monoclinic AgTeO₄ [P2₁/c, no. 14]
functional: DFT-r2SCAN
bulk modulus divided by modulus of rigidity: 1.85
compressional wave velocity: 5.57 km s⁻¹
transverse sound velocity: 3.12 km s⁻¹
Debye velocity: 3.47 km s⁻¹
Debye temp.: 453 K
glass limit of κ_lat: 1.3 W/mK

orthorhombic La₂Ni₅Cu₅ [Pmmm, no. 47]
functional: DFT-r2SCAN
remark: metallic, and in good metals electrons carry most of the heat
bulk modulus divided by modulus of rigidity: 2.36
compressional wave velocity: 4.89 km s⁻¹
transverse sound velocity: 2.55 km s⁻¹
Debye velocity: 2.85 km s⁻¹
Debye temp.: 347 K
glass limit of κ_lat: 0.93 W/mK

rhombohedral bismuth nickelate (BiNiO₃) [R3, no. 146]
functional: r²SCAN+U
bulk modulus divided by modulus of rigidity: 1.92
compressional wave velocity: 4.72 km s⁻¹
transverse sound velocity: 2.62 km s⁻¹
Debye velocity: 2.92 km s⁻¹
Debye temp.: 384 K
glass limit of κ_lat: 1.1 W/mK

tetragonal Ca₂In₈Bi [P4/mmm, no. 123]
functional: DFT-r2SCAN
remark: metallic, and in good metals electrons carry most of the heat
bulk modulus divided by modulus of rigidity: 2.78
compressional wave velocity: 3.00 km s⁻¹
transverse sound velocity: 1.48 km s⁻¹
Debye velocity: 1.66 km s⁻¹
Debye temp.: 163 K
glass limit of κ_lat: 0.36 W/mK

ScCu4P2 [P42/mnm]
functional: DFT-r2SCAN
remark: metallic, and in good metals electrons carry most of the heat
bulk modulus divided by modulus of rigidity: 2.27
compressional wave velocity: 5.88 km s⁻¹
transverse sound velocity: 3.10 km s⁻¹
Debye velocity: 3.46 km s⁻¹
Debye temp.: 436 K
glass limit of κ_lat: 1.2 W/mK

tetragonal ThAsSe [P4/nmm, no. 129]
functional: DFT-r2SCAN
remark: metallic, and in good metals electrons carry most of the heat
bulk modulus divided by modulus of rigidity: 2.06
compressional wave velocity: 4.14 km s⁻¹
transverse sound velocity: 2.24 km s⁻¹
Debye velocity: 2.50 km s⁻¹
Debye temp.: 257 K
glass limit of κ_lat: 0.57 W/mK
expt.: Debye temperature = 254 K (calorimetric, relaxation calorimetry)

orthorhombic NbPtAu [Cmcm, no. 63]
functional: DFT-r2SCAN
remark: metallic, and in good metals electrons carry most of the heat
bulk modulus divided by modulus of rigidity: 2.74
compressional wave velocity: 4.50 km s⁻¹
transverse sound velocity: 2.23 km s⁻¹
Debye velocity: 2.50 km s⁻¹
Debye temp.: 293 K
glass limit of κ_lat: 0.77 W/mK

orthorhombic Sr₂Au₂Bi [Cmmm, no. 65]
functional: r²SCAN+rVV10
remark: metallic, and in good metals electrons carry most of the heat
bulk modulus divided by modulus of rigidity: 2.15
compressional wave velocity: 2.95 km s⁻¹
transverse sound velocity: 1.58 km s⁻¹
Debye velocity: 1.76 km s⁻¹
Debye temp.: 173 K
glass limit of κ_lat: 0.37 W/mK

Ni6PdPt [P4/mmm]
functional: DFT-r2SCAN
remark: metallic, and in good metals electrons carry most of the heat
bulk modulus divided by modulus of rigidity: 2.39
compressional wave velocity: 5.28 km s⁻¹
transverse sound velocity: 2.73 km s⁻¹
Debye velocity: 3.06 km s⁻¹
Debye temp.: 400 K
glass limit of κ_lat: 1.2 W/mK

monoclinic Ca₃Cu₄Ga₂ [C2/m, no. 12]
functional: DFT-r2SCAN
remark: metallic, and in good metals electrons carry most of the heat
bulk modulus divided by modulus of rigidity: 2.12
compressional wave velocity: 4.54 km s⁻¹
transverse sound velocity: 2.44 km s⁻¹
Debye velocity: 2.73 km s⁻¹
Debye temp.: 301 K
glass limit of κ_lat: 0.72 W/mK

tetragonal Ti₃Ru₄Zn [P4/mmm, no. 123]
functional: DFT-r2SCAN
remark: metallic, and in good metals electrons carry most of the heat
bulk modulus divided by modulus of rigidity: 2.11
compressional wave velocity: 6.33 km s⁻¹
transverse sound velocity: 3.41 km s⁻¹
Debye velocity: 3.81 km s⁻¹
Debye temp.: 469 K
glass limit of κ_lat: 1.3 W/mK

tetragonal TmFe₂Ge₂ [I4/mmm, no. 139]
functional: DFT-r2SCAN
remark: metallic, and in good metals electrons carry most of the heat
bulk modulus divided by modulus of rigidity: 2.07
compressional wave velocity: 4.71 km s⁻¹
transverse sound velocity: 2.55 km s⁻¹
Debye velocity: 2.85 km s⁻¹
Debye temp.: 334 K
glass limit of κ_lat: 0.85 W/mK

orthorhombic SrAu₂In₅ [Immm, no. 71]
functional: DFT-r2SCAN
remark: metallic, and in good metals electrons carry most of the heat
bulk modulus divided by modulus of rigidity: 2.57
compressional wave velocity: 3.18 km s⁻¹
transverse sound velocity: 1.61 km s⁻¹
Debye velocity: 1.81 km s⁻¹
Debye temp.: 184 K
glass limit of κ_lat: 0.42 W/mK

monoclinic Y₆GaSe₅ [C2/m, no. 12]
functional: DFT-r2SCAN
remark: metallic, and in good metals electrons carry most of the heat
bulk modulus divided by modulus of rigidity: 1.62
compressional wave velocity: 4.93 km s⁻¹
transverse sound velocity: 2.87 km s⁻¹
Debye velocity: 3.18 km s⁻¹
Debye temp.: 326 K
glass limit of κ_lat: 0.70 W/mK

Y2Zn2Al [Cmmm]
functional: DFT-r2SCAN
remark: metallic, and in good metals electrons carry most of the heat
bulk modulus divided by modulus of rigidity: 1.78
compressional wave velocity: 4.83 km s⁻¹
transverse sound velocity: 2.74 km s⁻¹
Debye velocity: 3.05 km s⁻¹
Debye temp.: 327 K
glass limit of κ_lat: 0.75 W/mK

triclinic MgAl₂B₂₈ [P1, no. 1]
functional: DFT-r2SCAN
bulk modulus divided by modulus of rigidity: 1.05
compressional wave velocity: 13.0 km s⁻¹
transverse sound velocity: 8.44 km s⁻¹
Debye velocity: 9.26 km s⁻¹
Debye temp.: 1389 K
glass limit of κ_lat: 4.2 W/mK

monoclinic Ca₂Ag₃Ga₂ [C2/m, no. 12]
functional: DFT-r2SCAN
remark: metallic, and in good metals electrons carry most of the heat
bulk modulus divided by modulus of rigidity: 2.37
compressional wave velocity: 3.88 km s⁻¹
transverse sound velocity: 2.02 km s⁻¹
Debye velocity: 2.26 km s⁻¹
Debye temp.: 242 K
glass limit of κ_lat: 0.57 W/mK

tetragonal VRuAg₂ [P4/nmm, no. 129]
functional: DFT-r2SCAN
remark: metallic, and in good metals electrons carry most of the heat
bulk modulus divided by modulus of rigidity: 2.43
compressional wave velocity: 4.72 km s⁻¹
transverse sound velocity: 2.43 km s⁻¹
Debye velocity: 2.72 km s⁻¹
Debye temp.: 325 K
glass limit of κ_lat: 0.86 W/mK

RuIrO4 [I41md]
functional: DFT-r2SCAN
bulk modulus divided by modulus of rigidity: 2.58
compressional wave velocity: 6.76 km s⁻¹
transverse sound velocity: 3.41 km s⁻¹
Debye velocity: 3.83 km s⁻¹
Debye temp.: 520 K
glass limit of κ_lat: 1.6 W/mK

BaCrP2O7 [P-1]
functional: r²SCAN+U
bulk modulus divided by modulus of rigidity: 2.44
compressional wave velocity: 4.75 km s⁻¹
transverse sound velocity: 2.45 km s⁻¹
Debye velocity: 2.74 km s⁻¹
Debye temp.: 345 K
glass limit of κ_lat: 0.96 W/mK

rhombohedral TiVF₆ [R3̄, no. 148]
functional: r²SCAN+U
bulk modulus divided by modulus of rigidity: 0.54
compressional wave velocity: 4.01 km s⁻¹
transverse sound velocity: 2.93 km s⁻¹
Debye velocity: 3.16 km s⁻¹
Debye temp.: 392 K
glass limit of κ_lat: 0.95 W/mK

tetragonal NbCo₂Pt [P4/mmm, no. 123]
functional: DFT-r2SCAN
remark: metallic, and in good metals electrons carry most of the heat
bulk modulus divided by modulus of rigidity: 1.75
compressional wave velocity: 5.80 km s⁻¹
transverse sound velocity: 3.31 km s⁻¹
Debye velocity: 3.67 km s⁻¹
Debye temp.: 463 K
glass limit of κ_lat: 1.2 W/mK

Cd4Te3Se [P-43m]
functional: r²SCAN+rVV10
bulk modulus divided by modulus of rigidity: 3.31
compressional wave velocity: 3.32 km s⁻¹
transverse sound velocity: 1.54 km s⁻¹
Debye velocity: 1.74 km s⁻¹
Debye temp.: 161 K
glass limit of κ_lat: 0.35 W/mK

tetragonal ScZr₂Ga [P4/mmm, no. 123]
functional: DFT-r2SCAN
remark: metallic, and in good metals electrons carry most of the heat
bulk modulus divided by modulus of rigidity: 2.00
compressional wave velocity: 4.87 km s⁻¹
transverse sound velocity: 2.67 km s⁻¹
Debye velocity: 2.97 km s⁻¹
Debye temp.: 324 K
glass limit of κ_lat: 0.76 W/mK

tetragonal CuAu₉In₂ [P4/mmm, no. 123]
functional: DFT-r2SCAN
remark: metallic, and in good metals electrons carry most of the heat
bulk modulus divided by modulus of rigidity: 10.2
compressional wave velocity: 3.07 km s⁻¹
transverse sound velocity: 0.91 km s⁻¹
Debye velocity: 1.03 km s⁻¹
Debye temp.: 118 K
glass limit of κ_lat: 0.40 W/mK

tetragonal CuAg₆ [I4/mmm, no. 139]
functional: DFT-r2SCAN
remark: metallic, and in good metals electrons carry most of the heat
bulk modulus divided by modulus of rigidity: 3.58
compressional wave velocity: 3.82 km s⁻¹
transverse sound velocity: 1.72 km s⁻¹
Debye velocity: 1.94 km s⁻¹
Debye temp.: 228 K
glass limit of κ_lat: 0.63 W/mK

monoclinic C₄H₂CsN₃O₄ [P2₁/c, no. 14]
functional: r²SCAN+rVV10
bulk modulus divided by modulus of rigidity: 2.53
compressional wave velocity: 3.46 km s⁻¹
transverse sound velocity: 1.76 km s⁻¹
Debye velocity: 1.97 km s⁻¹
Debye temp.: 256 K
glass limit of κ_lat: 0.74 W/mK

hexagonal Yb₃AuIn₃Ge₂ [P6̄2m, no. 189]
functional: DFT-r2SCAN
remark: metallic, and in good metals electrons carry most of the heat
bulk modulus divided by modulus of rigidity: 1.67
compressional wave velocity: 3.49 km s⁻¹
transverse sound velocity: 2.01 km s⁻¹
Debye velocity: 2.24 km s⁻¹
Debye temp.: 235 K
glass limit of κ_lat: 0.52 W/mK

cubic Sr₁₂MgZn₆ [Im3̄, no. 204]
functional: DFT-r2SCAN
remark: metallic, and in good metals electrons carry most of the heat
bulk modulus divided by modulus of rigidity: 1.72
compressional wave velocity: 3.08 km s⁻¹
transverse sound velocity: 1.76 km s⁻¹
Debye velocity: 1.96 km s⁻¹
Debye temp.: 172 K
glass limit of κ_lat: 0.32 W/mK

cubic silver chromate (Ag₂CrO₄) [Fd3̄m, no. 227]
functional: DFT-r2SCAN
bulk modulus divided by modulus of rigidity: 6.34
compressional wave velocity: 4.35 km s⁻¹
transverse sound velocity: 1.57 km s⁻¹
Debye velocity: 1.79 km s⁻¹
Debye temp.: 226 K
glass limit of κ_lat: 0.76 W/mK

orthorhombic VCrRu [Amm2, no. 38]
functional: DFT-r2SCAN
remark: metallic, and in good metals electrons carry most of the heat
bulk modulus divided by modulus of rigidity: 1.69
compressional wave velocity: 6.27 km s⁻¹
transverse sound velocity: 3.61 km s⁻¹
Debye velocity: 4.00 km s⁻¹
Debye temp.: 505 K
glass limit of κ_lat: 1.3 W/mK

triclinic CuFe₂V₃O₁₂ [P1̄, no. 2]
functional: r²SCAN+U
bulk modulus divided by modulus of rigidity: 2.31
compressional wave velocity: 5.75 km s⁻¹
transverse sound velocity: 3.01 km s⁻¹
Debye velocity: 3.37 km s⁻¹
Debye temp.: 427 K
glass limit of κ_lat: 1.2 W/mK